Computed values

Within SevenNet-0 (machine-learned potential), calcium zinc oxide (CaZn7O12) (Im-3) is found to have a volume of 11.0 Å³ per atom. CoPtAl2 intermetallic (P21) was studied in PET-OMat-S (machine-learned potential), where its volume equals 13.6 Å³ per atom. Measurements on TiSe2 (P-3m1) at ambient pressure find a volume of 21.60 Å³/atom (diffraction). 1T-TiSe2 (P-3m1) (at 0.5 GPa) was studied in HSE06+D3(BJ), where its volume equals 20.0 Å³ per atom. potassium calcium tantalum oxide (K2CaTa2O7) (I4/mmm) was studied in SevenNet-0 (machine-learned potential), where its volume equals 14.6 Å³ per atom. Within HSE06, GaAl3SbPAs2 (Amm2) is found to have a volume of 23.8 Å³ per atom. Within PBEsol, BaRhRuSn2 intermetallic (P4/nmm) is found to have a volume of 22.7 Å³ per atom. Within r²SCAN, CuHf intermetallic (Pm-3m) is found to have a volume of 16.6 Å³ per atom. copper scandium selenide (CuScSe2) (P3m1) was studied in PBEsol, where its volume equals 20.3 Å³ per atom. ordered Sn0.375Ge0.625Se0.25Te0.75 (Cm) was studied in PBEsol, where its volume equals 26.8 Å³ per atom. Within HSE06+D3, C12H10Cl2ZnN2O4 (P-1) (uniaxially strained by +1.5% along [100]) is found to have a volume of 10.6 Å³ per atom. As measured, unstrained WB (I41/amd) has a volume of 10.27 Å³/atom (diffraction). Within HSE06, beta-tungsten monoboride (Cmcm) (uniaxially strained by +1.6% along [010]) is found to have a volume of 10.3 Å³ per atom. Within PBEsol, yttrium nitride (Y5N) (R-3m) (uniaxially strained by -2.25% along [1-100]) is found to have a volume of 25.3 Å³ per atom. In4Al3P5As2 (R3m) (uniaxially strained by +1% along [11-20]) was studied in r²SCAN, where its volume equals 24.2 Å³ per atom. MnPtCu2 (P4/mmm) (at 2.5 GPa) was studied in PBEsol, where its volume equals 12.7 Å³ per atom. K3TeO3F3 (R3) ((0001) biaxial strain, ε = -3%) was studied in r²SCAN, where its volume equals 16.8 Å³ per atom. Within PET-MAD-S 1.6 (machine-learned potential), Cs2SiS3 (C2/m) is found to have a volume of 33.7 Å³ per atom. Within r²SCAN, strontium palladium lithium arsenide (Sr2PdLiAs2) (P-6m2) is found to have a volume of 23.6 Å³ per atom. BaGe7P12 (R-3) ((0001) biaxial strain, ε = -2%) was studied in r²SCAN, where its volume equals 21.1 Å³ per atom. Within PBEsol, Pb3Mg3S2Se4 (Cm) is found to have a volume of 29.5 Å³ per atom. Experiment gives RuSn2 (I4/mcm) a volume of 19.37 Å³/atom (diffraction). RuSn2 intermetallic (Fm-3m) was studied in PET-MAD-S 1.6 (machine-learned potential), where its volume equals 21.1 Å³ per atom. In the lab, RbGeCl3 (P21/m) shows a volume of 30.86 Å³/atom (diffraction). rubidium germanium chloride (Amm2) was studied in HSE06, where its volume equals 29.9 Å³ per atom. In experiments on unstrained Nb3Ir (Pm-3n), the volume is 16.92 Å³/atom (diffraction). Within r²SCAN, Nb3Ir (Pm-3n) (-2.4% biaxial strain in the (111) plane) is found to have a volume of 16.6 Å³ per atom. Within HSE06, FrK2AgAu2P2 (C2/m) is found to have a volume of 28.9 Å³ per atom. C2H12In2N2 (P21/c) was studied in rVV10, where its volume equals 10.7 Å³ per atom.